We ran PBEsol on NaBeAs in #194 and found that its atomic volume is 18 Å3/atom. Experimentally, it has a volume of 18.85 Å³/atom (diffraction).

We ran PBEsol on ScAlGa in #139 and found that its DOS within ~0.2 eV of E_F is 0.507 states/eV per atom, its polycrystalline shear modulus in the Voigt-Reuss-Hill approximation is 47.74 GPa, its Hill Young's modulus E_H is 121.2 GPa, its c11 is 141.3 GPa, its c12 is 81.46 GPa and its c13 is 36.09 GPa.

We ran PBEsol on KH3N3C3O3Cl in R3m (remark: doubtful: it relaxed to a cell whose proportions differ from the given one's by over 8%) and found that its c44 is 0.30 GPa.

We ran r²SCAN+D3(BJ)-ATM on Mg3Nb2O8 in #12 (remark: doubtful: it includes the strain energy of another functional's geometry) and found that its ΔE_f is -3.0 eV per atom.

When Ru5Ni in #187 ([1-100] axis strained uniaxially by +3.6%) is calculated with r2SCAN, the a-axis length is 2.756 Å, the unit-cell parameter c is 12.45 Å, the ρ is 11.71 g/cm^3, the average nearest-neighbor distance is 2.584 Å, the minimum first-shell coordination distance d_min of Ru is 2.553 Å and the distance from Ru to its farthest first-shell neighbor is 2.756 Å.

We ran BEEF-vdW on Ag2SbAlSe4 in I-4 and found that its lowest zone-centre optic mode frequency (negative when imaginary) is 17.34 cm^-1.

We ran r2SCAN on PbGe5Si2 in #156 and found that its DOS within ~0.2 eV of E_F is 0.113 states/eV per atom.

We ran PET-OMat-S (machine-learned potential) on V4Pd in Fmmm (remark: without LO-TO splitting) and found that its highest optical phonon frequency at Γ is 261 cm^-1.

We ran PBEsol on ZrTiMnPd in P4mm (remark: doubtful: it relaxed to a cell whose proportions differ from the given one's by over 8%) and found that its DOS within ~0.4 eV of E_F is 0.800 states/eV per atom and its maximum zone-centre phonon frequency ω_max of the modelled cell is 296.0 cm^-1.

When Sr2YAgS4 in #10 is calculated with SevenNet-l3i5 (machine-learned potential), the compression modulus is 58 GPa.

We ran PET-MAD-S 1.6 (machine-learned potential) on Sc2AlN3 in I4/mmm (+1.5% uniaxial strain along [001]) (remark: without LO-TO splitting) and found that its highest optical phonon frequency at Γ is 707 cm^-1.

We ran SOGGA11 on ordered In0.75Ga0.25As0.75Sb0.25 in #6 ([001] axis strained uniaxially by -0.75%) (remark: without LO-TO splitting) and found that its highest optical phonon frequency at Γ is 242 cm^-1.